crystal  symmetry  case  theory  atomic volume [A^3/atom]  measured
HfTiO₄  Cmmm  -  PET-MAD-S 1.6 (machine-learned potential)  11.5  -
BaSnO2S  P4/mmm  -  GGA-PBEsol  17.8  -
C54 TiSi₂  Fddd  uniaxially strained by +2.4% along [100]  PET-OMAD-S (machine-learned potential)  14.0  unstrained TiSi2 (Fddd): volume 14.14 Å³/atom (diffraction)
GeSi7  Pm  -1.2% uniaxial strain along [001]  r²SCAN  20.2  -